{"compound": "AlAuTi (10-13) surface", "space_group": "P6_3/mmc", "method": "DFT (r2SCAN)", "surface energy [J/m²]": 1.6}
{"compound": "Ir3Zr5", "space_group": "P6_3/mcm", "method": "the RPA on a reaction (on r2SCAN's orbitals)", "energy given off on taking up H2 by the RPA [eV per molecule]": 1.44}
{"compound": "orthorhombic CoLa2O4", "method": "DFT (r2SCAN)", "volume [Å³ per atom]": 14, "expt.": "volume = 13.50 Å³/atom (diffraction)"}
{"compound": "MoNa3O4", "space_group": "Pmn2_1", "method": "r2SCAN+U", "formation energy [eV per atom]": -2.0}
{"compound": "delafossite AgScO2", "space_group": "R-3m", "method": "hybrid DFT (HSE06)", "calculated band gap [eV]": 3.5, "expt.": "optical gap = 3.8 eV (powder, diffuse reflectance)"}
{"compound": "K6Na2MnW6O24·12H2O", "space_group": "R-3m", "method": "r2SCAN+U+rVV10", "shear modulus [GPa]": 12, "Young's modulus [GPa]": 33}
{"compound": "Th3As2N2", "space_group": "C2/m", "method": "DFT (r2SCAN)", "shear modulus [GPa]": 47, "Young's modulus [GPa]": 122}
{"compound": "NbCu2NaS4", "space_group": "Ama2", "method": "r2SCANh", "magnetic moment [μB per atom]": 0.0}
{"compound": "InPt2Y2", "space_group": "P4/mbm", "system": "compare: mixture", "method": "BEEF-vdW", "formation energy in BEEF-vdW [eV per atom]": -1.081, "spread of the formation energy over BEEF-vdW's ensemble [eV per atom]": 0.146, "spread of the energy above the mixture of its competing phases [meV per atom]": 16, "share of the ensemble in which it lies below the mixture of its competing phases [%]": 32}
{"compound": "Sn2GaGd (041) surface", "space_group": "Cmcm", "method": "DFT (r2SCAN)", "surface energy [J/m²]": 0.7}
{"compound": "OsGa2", "space_group": "Fddd", "system": "start: r²SCAN", "method": "GW (G0W0@r2SCAN)", "calculated band gap [eV]": 1.0}
{"compound": "Al2ZnMo", "space_group": "I-4m2", "method": "DFT (r2SCAN)", "density [g/cm³]": 6.17, "energy above competing phases [meV/atom]": -16, "cohesive energy [eV/atom]": 3.87, "states at Fermi level [per eV per atom]": 0.06}
{"compound": "Hg4Ag", "space_group": "Im-3m", "method": "DFT (r2SCAN)", "density [g/cm³]": 11.05, "cohesive energy [eV/atom]": 0.88, "states at Fermi level [per eV per atom]": 0.29}
{"compound": "AlTe (aluminum monotelluride)", "space_group": "Fm-3m", "method": "vdW-DF-cx", "density [g/cm³]": 5.21, "energy above competing phases [meV/atom]": 107, "states at Fermi level [per eV per atom]": 0.41}
{"compound": "CaAl2O4", "space_group": "P21", "method": "hybrid DFT (HSE06)", "calculated band gap [eV]": 6.0}
{"compound": "TlAgTe", "space_group": "Pnma", "system": "(100) surface", "method": "DFT (r2SCAN)", "remark": "perhaps lowered by a distortion", "surface energy [J/m²]": 0.3}